[r²SCAN+rVV10] N4 W1 Zn3 (Pmn2_1, orthorhombic): calculated density = 7.50 g/cm3, energy relative to competing phases = -172 meV/atom, cohesive energy (E_coh) = 4.53 eV/atom
[hybrid DFT (HSE06)] Ca3 O7 Ti2 (I4/mmm, tetragonal): computed VBM–CBM gap = 3.41 eV; vs experimental value: Ca3 O7 Ti2 (Cmc21): band gap = 3.94 eV (single crystal, 300 K, optical absorption)
[DFT (r2SCAN)] NaSmTiO4 (P4/nmm): E_form = -3.25 eV/atom
[DFT (r2SCAN)] ThNi2Ge2 (I4/mmm), (103) surface, no spin: γ_surf = 1.19 J m⁻²
[r²SCAN+rVV10] Ag8 Cd4 Ge3 Nb1 Se4 Te12 (Cm, monoclinic), (20-1) facet: γ_surf = 0.38 J m⁻²
[DFT (r2SCAN)] Fe14 Ge1 Mn1 (Cmmm, orthorhombic): cell volume per atom = 11.9 A^3/atom
[r²SCAN+rVV10] Cu2 Mn1 Sn1 Te4 (I-42m, tetragonal): shear elastic modulus = 19 GPa, elastic modulus = 52 GPa
[r²SCAN+U] CaMnSnO4 (Imma): incompressibility = 129 GPa
[DFT (r2SCAN)] Co3 Si7 Y3 (Amm2, orthorhombic): calculated density = 5.16 g/cm3, energy relative to competing phases = 10 meV/atom, cohesive energy (E_coh) = 5.25 eV/atom, DOS(EF) = 0.43 per eV per atom
[DFT (r2SCAN)] Fe1 Ir7 (Fm-3m, cubic): cell volume per atom = 14.0 A^3/atom
[DFT (r2SCAN)] F48 Fe1 In8 P7 (P1, triclinic), (001) facet: γ_surf = 0.09 J m⁻²
[HSEsol] Co1 Ge3 Lu8 O20 (P1, triclinic): computed VBM–CBM gap = 3.15 eV
[r²SCAN+rVV10] Bi1 Ga3 N20 O56 (I-4, tetragonal), (001) facet (remark: perhaps lowered by a distortion): γ_surf = 0.22 J m⁻²
[DFT (r2SCAN)] Ge2 K2 O7 Zr1 (C2/c, monoclinic), neutral V_O: vacancy-induced change in total magnetic moment = 0.00 μ_B
[G₀W₀@r²SCAN (with r²SCAN's spin-orbit coupling added)] Cd1 O5 Se2 (C2/c, monoclinic): computed lowest direct energy gap at the G0W0 level including spin–orbit interaction = 5.62 eV, computed minimum direct gap minus fundamental gap from G0W0 with spin-orbit coupling = 0.19 eV
[DFT (r2SCAN)] Fe5 Ge1 Ni6 (Immm, orthorhombic), (123) facet: γ_surf = 2.01 J m⁻²
[r²SCAN+rVV10] In1 Nb1 S2 (P-6m2, hexagonal): magnetization M = 0.00 μB per atom
[r²SCAN with independent particles and HSE06's gap, at 589 nm] ordered Mg0.8Cd0.2Te (I-4, tetragonal), gap: HSE06, wavelength: 589, thickness: 500: sub-direct-gap refractive index n(589 nm) = 2.50, birefringence at 589 nm (if below the direct band gap) = 0.000
[DFT (r2SCAN)] Pd2Au5Zn (P4mm), (112) surface (remark: on the second side of (112), next to Pd): energy barrier for H2S dissociation from the molecularly adsorbed state (r²SCAN) = 0.18 eV, r2SCAN saddle-point energy for H2S dissociation = -0.579 eV, r²SCAN co-adsorption energy of adjacent H2S fragments = -1.31 eV
[DFT (r2SCAN)] Sb9 V6 Zr2 (P4/nmm, tetragonal): E_form = -0.35 eV/atom
[DFT (r2SCAN)] Mg4 Nb1 O16 Ti5 (P1, triclinic): incompressibility = 136 GPa
[DFT (r2SCAN)] Ba4 O10 Ti3 (Fmm2, orthorhombic): E_form = -3.37 eV/atom
[DFT (r2SCAN)] Pb1 Pt1 Se1 (P2_13, cubic), (100) facet: γ_surf = 0.69 J m⁻²
[r²SCAN+U] cuprite (red copper oxide): computed VBM–CBM gap = 0.96 eV; vs experimental value: band gap = 2.1 eV (cuprite)
[DFT (r2SCAN)] Ag8 Bi7 Cl40 K8 Y1 (P-1, triclinic), (11-1) facet: γ_surf = 0.12 J m⁻²
[DFT (r2SCAN)] Cd1 O5 Ti2 (Cmcm, orthorhombic), (001) facet: valence band maximum below the vacuum level = 6.69 eV
[DFT (r2SCAN)] Cu1 Pt2 Zn1 (P4/mmm, tetragonal): incompressibility = 205 GPa
[r²SCAN+rVV10] Ag4 Se2 Te1 (P1, triclinic), (010) facet: γ_surf = 0.50 J m⁻²
[r²SCAN+rVV10] Sc4TiCo5 (P4/mmm), (105) surface: work function φ = 4.16 eV
[DFT (r2SCAN)] Au3 Sr1 Zn2 (Cmcm, orthorhombic): incompressibility = 72 GPa
[DFT (r2SCAN)] α-strontium carbodiimide (Pnma, orthorhombic), (111) facet: γ_surf = 0.58 J m⁻²
[DFT (r2SCAN)] As1 S3 Sc6 (P2_1/m, monoclinic), neutral V_S: vacancy-induced change in total magnetic moment = 1.99 μ_B